- WTi5ZrN7 (R3m, #160): r²SCAN-L electronic DOS in a window of about ±0.4 eV centered on the Fermi energy 0.436 states/eV per atom
- Nb4Fe4Ru4Al3Ga (P-43m, #215): DFT (PBEsol) formation energy per atom -0.48 eV per atom
- Li6LaSc (P4/mmm, #123), keeping the Mg6LaSc lattice: DFT (PBEsol) theoretical band gap 0.00 eV
- Li3AsO4 (P-43n), +1.5% biaxial strain in the (001) plane: DFT (PBEsol) conduction-band effective mass 0.57 m₀
- Cs4SrCaMg2Bi4 (P1): sX-LDA (remark: doubtful: it includes the strain energy of another functional's geometry) energy per atom referenced to the I-42m atomic arrangement -0.948 meV atom⁻¹
- Mg3HfTi2Pt6 (Cmmm, #65): MACE-MPA-0 (machine-learned potential) (remark: doubtful: it relaxed to a cell whose proportions differ from the given one's by over 8%) lowest Γ-point phonon frequency excluding acoustic modes (imaginary reported as negative) 60.44 cm⁻¹
- HfPdNiAl (P-3m1, #164): DFT (r2SCAN) electronic DOS in a window of about ±0.2 eV centered on the Fermi energy 0.516 states/eV per atom
- Hf2S3Te (P3m1, #156): rev-vdW-DF2 formation energy per atom -1.59 eV per atom
- Pt7GeSi6 (P4/mmm, #123): SevenNet-0 (machine-learned potential) (remark: doubtful: it relaxed to a cell whose proportions differ from the given one's by over 8%) formation energy per atom -0.34 eV per atom
- Pd5Au (P4/mmm, #123): HSE03 cell volume per atom 15.4 Å3/atom
- InSeCl7 (P1, #1), under an applied pressure of 4 GPa: r²SCAN0 theoretical band gap 5.00 eV
- AlAsS4 (I-4, #82): DFT (r2SCAN) cell volume per atom 24.1 Å3/atom
- FeSi2 (Cmce), +1.5% biaxial strain in the (100) plane: hybrid DFT (HSE06) lattice parameter a 9.710 Å, lattice parameter b 7.765 Å, lattice parameter c 7.843 Å, density 5.032 g cm⁻³, average nearest-neighbor distance 2.318 Å, d_min(Si–first shell) 2.317 Å; vs measured: FeSi2 (Cmce): a = 9.879, b = 7.801, c = 7.837 Å (polycrystal, 295 K, powder X-ray diffraction, on the paper's own axes); unstrained FeSi2 (β, orthorhombic, Cmce): density 4.93 g/cm³ (X-ray)
- URhAl (P-62m, #189), +2.25% axial strain in the [0001] direction: DFT (r2SCAN) magnetic moment 0.74 μ_B/atom; vs measured: unstrained URhAl (P-62m): saturation moment per atom 0.35 μB (single crystal, 2 K, SQUID magnetometry)
- ZrTe3 (P4/nmm, #129): MACE-MPA-0 (machine-learned potential) (remark: without LO-TO splitting) highest Γ-point phonon frequency 153 cm⁻¹; vs measured: ZrTe3 (P21/m): highest zone-centre phonon 216 cm⁻¹ (Ag diatomic Te-Te stretch, Raman)
- In5GaN3As3 (P3m1, #156): MACE-MPA-0 (machine-learned potential) cell volume per atom 17.5 Å3/atom